DFT results

PET-OMat-S (machine-learned potential) gives Ti2TaNi2Al11 (P4mm) a lowest optical phonon at the zone centre (negative if imaginary) of 64.48 cm⁻¹.
DFT-PBE predicts that a nanosheet of Tl2ClI has a lowest optical phonon at the zone centre (negative if imaginary) of -37.45 cm⁻¹.
DFT-PBEsol predicts that Li2AuSn (F-43m) has a lowest optical phonon at the zone centre (negative if imaginary) of 116.4 cm⁻¹.
PET-MAD-S 1.6+D3(BJ) (machine-learned potential) predicts that AsPN2F4 (Cm) has a lowest optical phonon at the zone centre (negative if imaginary) of 54.42 cm⁻¹.
GFN1-xTB (tight binding) predicts that AlB3N2P2 (P3m1) has a lowest optical phonon at the zone centre (negative if imaginary) of 73.35 cm⁻¹.
PBEsol+U predicts that Mg3Zn2CdSe6 (P31m) has a lowest optical phonon at the zone centre (negative if imaginary) of 46.97 cm⁻¹.
DFT-PBE gives GaInAsBi (R3m) (on the lattice of GaInAsSb) a lowest optical phonon at the zone centre (negative if imaginary) of 31.05 cm⁻¹.
DFT-PBEsol predicts that Na2S (sodium monosulfide) (P63/mmc) (remark: doubtful) has a lowest optical phonon at the zone centre (negative if imaginary) of -57.94 cm⁻¹.
DFT-PBEsol gives KNaAl2Te4 (I422) a lowest optical phonon at the zone centre (negative if imaginary) of 48.44 cm⁻¹, a mean electronic relative permittivity of 7.269 and a long-wavelength refractive index (mean over directions) of 2.696.
GFN1-xTB (tight binding) predicts that TiS2 (P-3m1) (+2.4% uniaxial strain along [1-100], other dimensions held) (remark: doubtful: it relaxed to a cell whose proportions differ from the given one's by over 8%) has a lowest optical phonon at the zone centre (negative if imaginary) of 218.0 cm⁻¹.
CHGNet 0.3.0 (machine-learned potential) predicts that TaW (Cmmm) (-3.6% biaxial strain in the (100) plane, other dimensions held) has a lowest optical phonon at the zone centre (negative if imaginary) of 68.08 cm⁻¹.
DFT-PBE gives cubic barium metatitanate (-2.4% uniaxial strain along [110], other dimensions held) a lowest optical phonon at the zone centre (negative if imaginary) of -235.9 cm⁻¹.
PBE+D3 predicts that Sn6C5 (C2/m) has a lowest optical phonon at the zone centre (negative if imaginary) of 67.13 cm⁻¹.
PET-OMat-S (machine-learned potential) gives TlGaSTe (Pm) (remark: doubtful: it relaxed to a cell whose proportions differ from the given one's by over 8%) a lowest optical phonon at the zone centre (negative if imaginary) of 20.23 cm⁻¹.
PET-OMat-S (machine-learned potential) gives CaPbCrNbO6 (F-43m) a lowest optical phonon at the zone centre (negative if imaginary) of -169.6 cm⁻¹.
RPBE predicts that TiWC (P3m1) has a lowest optical phonon at the zone centre (negative if imaginary) of 175.7 cm⁻¹.
RPBE predicts that LiBaAs (P-6m2) (-1.2% biaxial strain in the (0001) plane) has a lowest optical phonon at the zone centre (negative if imaginary) of 75.27 cm⁻¹.
DFT-PBEsol gives wurtzite beryllium selenide a lowest optical phonon at the zone centre (negative if imaginary) of 94.86 cm⁻¹, a mean electronic relative permittivity of 6.122, a long-wavelength refractive index (mean over directions) of 2.474 and a birefringence (extraordinary less ordinary index) of 0.032. When BeSe (F-43m) is measured, the electronic permittivity is 6.1.
DFT (LDA) gives GeSi7 (Pmm2) (+4.5% shear strain between [100] and [010]) a lowest optical phonon at the zone centre (negative if imaginary) of 108.6 cm⁻¹.
DFT (LDA) gives AgInTe2 (silver indium ditelluride) (I-42d) a lowest optical phonon at the zone centre (negative if imaginary) of 32.04 cm⁻¹.
SevenNet-0 (machine-learned potential) predicts that PbAl2ZrSe6 (I-42m) has a lowest optical phonon at the zone centre (negative if imaginary) of -124.2 cm⁻¹.
DFT-PBE predicts that Zn2HfZrO6 (Fm-3m) has a lowest optical phonon at the zone centre (negative if imaginary) of -321.7 cm⁻¹.
DFT-PBEsol predicts that YCuOS (Pmm2) has a lowest optical phonon at the zone centre (negative if imaginary) of 82.72 cm⁻¹.
AM05 gives antifluorite dimagnesium plumbide a lowest optical phonon at the zone centre (negative if imaginary) of 180.5 cm⁻¹.